Simulation summary

Crystal; Space group; Case; Functional; Remark; Result; experimental value
CrB-type CaSi; Cmcm; (001) surface, 11.7 Å film; revPBE; doubtful; density of states within about 0.2 eV of the Fermi energy 0.221 states/eV per atom; -
Hf1 O4 Zr1; P-4m2, tetragonal; v_Zr[0] defect, 24-atom supercell; HSE06@PBE; -; "calculated largest spacing between adjacent energy levels near the Fermi level 3.229 eV; calculated gap between the highest occupied and lowest unoccupied levels 1.589 eV; net spin magnetization integrated over the cell 4 μB; maximum site-projected spin moment 0.408 μB"; -
Al1 N3 Ti2; P-1, triclinic; -; revTPSS; -; density of states within about 0.4 eV of the Fermi energy 0.262 states/eV per atom; -
PtSn4; Ccce; -; PET-MAD-S 1.6 (machine-learned potential); -; average volume per atom 24.0 Å^3/atom; volume 23.39 Å³/atom (diffraction)
Cd1 Hg1 Se3 Zn1; Imm2, orthorhombic; -; DFT-HSE06; -; "calculated largest spacing between adjacent energy levels near the Fermi level 1.196 eV; calculated gap between the highest occupied and lowest unoccupied levels 1.196 eV"; -
Al2 As1 Ga1 In1 P3; Pmm2, orthorhombic; -; DFT-PBE; -; bulk elastic modulus 71 GPa; -
F4 Na1 Rb3; Pm-3m, cubic; -; DFT-PBEsol; -; "calculated density 3.616 g/cm3; mean nearest-neighbor separation 2.732 Å; a-axis length 5.465 Å; average distance from Na to its 6 nearest neighbors 2.732 Å; average distance from Rb to its 6 nearest neighbors 2.732 Å"; -
scheelite-type PbWO4; I41/a, tetragonal; (001) facet, film thickness 11.9 Å; MS2; doubtful: it includes the strain energy of another functional's geometry; γ_surf 0.32 J/m2; -